Calculated properties

| compound | space group | method | remark | result | lab value |
|---|---|---|---|---|---|
| CuMg2InSe4 | Pmn21 | HSE | - | calculated E_g^dir 1.89 eV | - |
| ordered Ge0.125Si0.875 | I-43m, No. 217 | HSE | - | calculated E_g^dir 1.22 eV; bandgap calculated with spin–orbit coupling (SOC) 1.07 eV | - |
| InPSZn | R3m, No. 160 | HSE06+D3 | - | calculated E_g^dir 1.77 eV; bandgap calculated with spin–orbit coupling (SOC) 1.72 eV; mass per unit volume 4.54 g/cm³; energy above the lowest-energy combination of other phases 68 meV per atom | - |
| gallium phosphide (GaP) | - | HSE | - | calculated E_g^dir 2.87 eV; bandgap calculated with spin–orbit coupling (SOC) 2.22 eV | smallest direct gap 2.78 eV (298 K, at zone centre), band gap 2.26 eV (approximate) |
| AgCa2F8La | I4/mmm, No. 139 | PBE0 | - | calculated E_g^dir 6.43 eV; mass per unit volume 4.46 g/cm³; energy above the lowest-energy combination of other phases 18 meV per atom | - |
| N2O2S3 | C2/c, No. 15 | HSE | - | calculated E_g^dir 2.30 eV | - |
| y-yttrium pyrosilicate | - | HSE | - | calculated E_g^dir 7.20 eV; mass per unit volume 4.06 g/cm³; energy above the lowest-energy combination of other phases 11 meV per atom | Y2Si2O7 (keiviite, monoclinic, thortveitite group, C2/m): density 4.05 g/cm³ |
| InTe2Y | R-3m, No. 166 | HSE | - | calculated E_g^dir 1.26 eV; bandgap calculated with spin–orbit coupling (SOC) 0.18 eV | - |
| PbI2 | P-3m1 | HSE06+D3 | - | calculated E_g^dir 2.80 eV; bandgap calculated with spin–orbit coupling (SOC) 1.91 eV; mass per unit volume 6.35 g/cm³; energy above the lowest-energy combination of other phases -673 meV per atom | band gap 2.55 eV (a direct gap, at about 4 K, from the exciton series), band gap 2.32 eV (298 K, direct), density 6.16 g/cm³ (specific gravity) |
| Bi7Br8Rh | P2_1/c, No. 14 | HSE | - | calculated E_g^dir 1.45 eV; bandgap calculated with spin–orbit coupling (SOC) 1.09 eV | - |
| Cu3KS2 | C2/m, No. 12 | HSE | - | calculated E_g^dir 1.64 eV | band gap 1.46 eV (powder, UV-vis absorption) |
| Sn2OI2 | C2/m | HSE | - | calculated E_g^dir 2.17 eV; bandgap calculated with spin–orbit coupling (SOC) 2.00 eV; mass per unit volume 5.03 g/cm³; energy above the lowest-energy combination of other phases 28 meV per atom | - |
| orthorhombic antiperovskite Ca3GeO | Pnma, No. 62 | HSE | - | calculated E_g^dir 0.64 eV; bandgap calculated with spin–orbit coupling (SOC) 0.59 eV | Ca3GeO (Imma): optical gap 0.8 eV (from a Tauc plot for a direct gap, at room temperature, by diffuse reflectance, on a pressed powder) |
| Gd4Zr3O12 | P-1 | HSE | - | calculated E_g^dir 5.78 eV | - |
| Ba3Al2N4 | Pnna | HSE | - | calculated E_g^dir 2.69 eV; bandgap calculated with spin–orbit coupling (SOC) 2.60 eV | - |
| Ag8As7GaSe16 | P-1, No. 2 | r2SCANh | - | calculated E_g^dir 1.29 eV; mass per unit volume 6.24 g/cm³; energy above the lowest-energy combination of other phases 86 meV per atom | - |
| B2C6Ca | Amm2, No. 38 | HSE | - | calculated E_g^dir 1.03 eV | - |
| Ca5O12P2Si | P2_12_12_1, No. 19 | HSE | - | calculated E_g^dir 6.67 eV | Ca5O12P2Si (Pnma): optical gap 5.16 eV (powder, diffuse reflectance) |
| DyNaSe2 | R-3m, No. 166 | HSE | 4f levels left out | calculated E_g^dir 3.65 eV | - |
| O9Sb2Te3 | P2_1/c, No. 14 | HSE | - | calculated E_g^dir 4.23 eV; bandgap calculated with spin–orbit coupling (SOC) 4.13 eV; mass per unit volume 4.55 g/cm³; energy above the lowest-energy combination of other phases 77 meV per atom | - |
| LiNbS4Tl2 | Fddd, No. 70 | r2SCAN+rVV10 | - | calculated E_g^dir 2.47 eV | - |
| CuZn2GaS4 | I-42m | HSE | - | calculated E_g^dir 2.58 eV; bandgap calculated with spin–orbit coupling (SOC) 2.58 eV; mass per unit volume 4.18 g/cm³; energy above the lowest-energy combination of other phases 2 meV per atom | - |
| AgUF6 | P42/mcm | HSE | - | calculated E_g^dir 3.78 eV | - |
| In4O12Sn3 | P-1, No. 2 | HSE | - | calculated E_g^dir 2.80 eV; bandgap calculated with spin–orbit coupling (SOC) 2.76 eV | In4O12Sn3 (alloy, R-3): optical gap 3.8 eV (film, UV absorption edge) |